Computed values

Calculations on substitutional Ge on the P site in BPS<sub>4</sub> (No. 23) (25% Ge-doped, under +2.4% (001) epitaxial strain) with rev-vdW-DF2 (remark: doubtful) yield a c-axis lattice parameter of 8.487 Å.
Calculations on a (0 0 1)-oriented surface of stishovite (SiO<sub>2</sub>) (No. 136) (d<sub>slab</sub> = 6.7 Å) with HSE06@PBE yield an IP of 8.26 eV. Experimentally, SiO2 (amorphous) has an ionisation energy of 9.4 eV.
With rev-vdW-DF2, we obtain for an atomically thin sheet of Hf<sub>3</sub>SSe<sub>5</sub> (No. 8) (layer number N = 1) an IP of 5.81 eV.
With LDA, we obtain for a neutral Co-site vacancy in NiCoSi<sub>4</sub> (No. 166) (vs. pure elements, 24 atoms/cell) (remark: doubtful: it includes the strain energy of another functional's geometry) a formation energy of 3.39 eV.
Calculations on a neutral Se-site vacancy in a sheet of HfSSe (calculated in a cell of 36 atoms) with HSE06 (remark: doubtful: the k-mesh, or the interpolation on it, may be too coarse) yield a theoretical largest energy gap near the Fermi level of 1.669 eV, a total spin moment m<sub>s</sub> of the cell of 0.000 μ_B and a largest on-site spin moment of 0.000 μ_B.
Calculations on RhCo<sub>3</sub> (No. 187) with LAK yield a net spin moment of 1.55 Bohr magnetons per atom.
With PBEsol+D3, we obtain for Cs<sub>5</sub>AgSeS<sub>2</sub> (No. 8) (remark: doubtful: it includes the strain energy of another functional's geometry) an energy relative to the composition-weighted average of Cs<sub>5</sub>AgSe<sub>3</sub> and Cs<sub>5</sub>AgS<sub>3</sub> in their P31m forms of -2.698 meV atom⁻¹.
Calculations on RhCu (No. 187) with PBE yield an electronic DOS in a window of about ±0.2 eV centered on the Fermi energy of 1.283 states/eV per atom and an average electron speed at the Fermi level of 3.054 10⁵ m/s.
With PBEsol, we obtain for a neutral Hf vacancy in HfTiSi2 (Pmn21) (32-atom cell, from the pure elements) a formation energy of 3.89 eV.
With PBE, we obtain for Tl2Ga2SeTeS2 (Pma2) a m<sub>e</sub>* of 0.32 m_e.
With PET-OMat-S (machine-learned potential), we obtain for ZrWO<sub>4</sub> (No. 7) a mean atomic volume of 11.8 Å3/atom.
Calculations on a (11-20)-oriented surface of TiVC<sub>2</sub> (No. 166) (d<sub>slab</sub> = 9.0 Å) with PBE yield an avg. NN distance r<sub>NN</sub> of 2.021 Å, a vertical distance between the film's topmost and bottommost nuclei of 7.505 Å and a separation of the closest pair of atoms of 1.918 Å.
With vdW-DF, we obtain for 6H-CdI<sub>2</sub> (No. 164) a mean atomic volume of 40.9 Å3/atom. As measured, CdI2 (P3m1) has a volume of 35.47 Å³/atom (diffraction).
Calculations on an atomically thin sheet of orthorhombic WTe<sub>2</sub> (layer number N = 1) with vdW-DF2 yield a WF of 4.60 eV. Experimentally, WTe2 (Pmn21) has a work function of 4.9 eV ((001) face, laser ARPES).
Calculations on ZrTa2C3 (P-3m1) with PBE yield a mean atomic volume of 11.7 Å3/atom.
Calculations on MgZnGe<sub>2</sub>O<sub>6</sub> (No. 15) with HSE06@PBE yield a theoretical band gap of 4.28 eV.